Q: What does GGA-PBEsol give for rocksalt BaS (-2.4% biaxial strain in (110), no Poisson relaxation)?
A: The computed bandgap is 1.85 eV.
Measurements on unstrained BaS (rock salt, Fm-3m) find a band gap of 3.8 eV (indirect).

Q: What does r²SCAN give for CsCl-type ZrRu (ε_biax = +3% in the (001) plane)?
A: The computed bandgap is 0.00 eV.

Q: What does GW (G0W0@PBEsol) give for rocksalt PbSe [#225] (uniaxially strained by +3% along [001])?
A: The computed bandgap is 0.64 eV.
Measurements on unstrained PbSe (Fm-3m) find a band gap of 0.26 eV (295 K, optical absorption edge).

Task: estimate the GW (G0W0@PBE) result for antifluorite Li2Te.
Answer: computed bandgap 3.73 eV

Task: estimate the RPBE result for Nb2IrCu [#25].
Answer: computed bandgap 0.00 eV

Task: estimate the HSE result for tetragonal rutile SnO2 (starting from the rutile prototype).
Answer: computed bandgap 2.69 eV
In the lab, it shows a band gap of 3.5 eV (n-type electrode).

Q: What does GGA-PBE give for ScInAlN3 [#156]?
A: The computed bandgap is 1.71 eV.

Q: What does HSE06@PBE give for CdPbSe2 [P-4m2]?
A: The computed bandgap is 1.31 eV.